DFT results

[HSE06@PBE] ordered Cd0.25Zn0.75O (Cm, No. 8), +2% biaxial strain in (100), no Poisson relaxation: computed bandgap = 1.89 eV; vs measured: Cd0.25Zn0.75O (alloy, P63mc): band gap = 2.46 eV (film, near-band-edge luminescence)
[TPSS] Au2Bi (Fd-3m), at 1.5 GPa: computed bandgap = 0.00 eV; vs measured: Au2Bi (Fd-3m) at ambient pressure: band gap = 0 eV (a metal, no gap)
[HSEsol] ordered Ti0.25Zr0.75O2 (C222, No. 21): computed bandgap = 4.43 eV
[r2SCANh] ordered Ba0.5Sr0.5TiO3 (Fm-3m, No. 225), (110) biaxial strain, ε = +2.4%: computed bandgap = 2.85 eV; vs measured: Ba0.5Sr0.5TiO3 (alloy, Pm-3m): optical gap = 3.96 eV (film)
[LDA] tantalum vanadium oxide TaVO5 (Pm, No. 6) (remark: doubtful): computed bandgap = 0.75 eV
[HSE] trirutile zinc tantalate: computed bandgap = 4.44 eV; vs measured: ZnTa2O6 (Pbcn): band gap = 4.36 eV
[GGA-PBE] hafnium rhenium selenide HfReSe4 (P2/m, No. 10), under 4 GPa pressure: computed bandgap = 0.00 eV
[HSE06@PBE] ordered Ga0.5Al0.5N (P3m1, No. 156), (10-10) biaxial strain, ε = -2.4%: computed bandgap = 4.07 eV
[HSE06@PBE] YGa3O6 (R3): computed bandgap = 4.21 eV
[PBE+D3(BJ)] tantalum rhenium selenide TaReSe4 (P-6m2, No. 187), under 1.5 GPa pressure: computed bandgap = 0.00 eV
[LDA] Au2ZnSnO4 (P-3m1): computed bandgap = 0.00 eV
[HSE06@PBE] Al2PAs (P-4m2): computed bandgap = 1.91 eV
[GLLB-SC] BaGa2As2 (P21/c), +1.2% biaxial strain in the (001) plane: computed bandgap = 1.95 eV
[r²SCAN] Al2PSb (R3m), at 8 GPa: computed bandgap = 0.50 eV
[HSE] Zr3Si3N8 (P-6, No. 174): computed bandgap = 3.23 eV
[GLLB-SC] monoclinic sodium hydroxide (P21/m, No. 11), ε = +1.6% along [001], all other strain components zero: computed bandgap = 6.83 eV
[GW (G0W0 from PBE)] rhombohedral barium titanate, (0001) biaxial strain, ε = -3%: computed bandgap = 3.94 eV; vs measured: BaTiO3 (perovskite): band gap = 3.2 eV (approximate, undoped)
[GGA-PBEsol] BaSnNCl (R3m, No. 160): computed bandgap = 1.47 eV
[rev-vdW-DF2] ScNi6AsP3 (P-6m2), +2.4% uniaxial strain along [0001], other dimensions held: computed bandgap = 0.00 eV
[r²SCAN] Ca6Sb3Br2Cl (P31m, No. 157): computed bandgap = 1.85 eV
[GGA-PBE] ordered Cd0.5Hg0.5Te (P-4m2, No. 115): computed bandgap = 0.00 eV
[LDA] potassium hexafluorogermanate (K2GeF6) (P-3m1, No. 164): computed bandgap = 6.18 eV
[GW (G0W0 from PBE)] AsSbSTe2 (R3m, No. 160), under 1 GPa pressure (remark: doubtful: the step to a band edge, which was taken from another method's bands, may not hold here): computed bandgap = 0.32 eV
[GW (G0W0 from PBE)] yttrium gallium aluminum nitride YGa2AlN4 (Pm, No. 6), (001) biaxial strain, ε = +1.6%: computed bandgap = 2.25 eV
[PBE0] potassium silver chloride KAg2Cl3 (Immm, No. 71): computed bandgap = 3.82 eV
[TPSS] titanium dioxide (TiO2) (Fd-3m, No. 227): computed bandgap = 3.48 eV; vs measured: TiO2 (anatase, I41/amd): band gap = 3.2 eV
[rev-vdW-DF2] hafnium tin oxide HfSn3O8 (C222, No. 21), (001) biaxial strain, ε = -2.25%: computed bandgap = 2.53 eV
[HSE03] GaB3SbP3 (R3m, No. 160) (remark: doubtful: the step to a band edge, which was taken from another method's bands, may not hold here): computed bandgap = 0.00 eV
[GLLB-SC] SnPtS2Se2, sheet, under an in-plane biaxial strain of +1.2%: computed bandgap = 1.69 eV
[AM05] Mn2OS (P-6m2, No. 187), under 10 GPa pressure: computed bandgap = 0.00 eV
[HSE06@PBE] CaCdS2O8 (Amm2), +1.2% uniaxial strain along [100]: computed bandgap = 5.43 eV
[HSE] rock-salt scandium nitride (Fm-3m, No. 225): computed bandgap = 0.92 eV; vs measured: band gap = 0.9 eV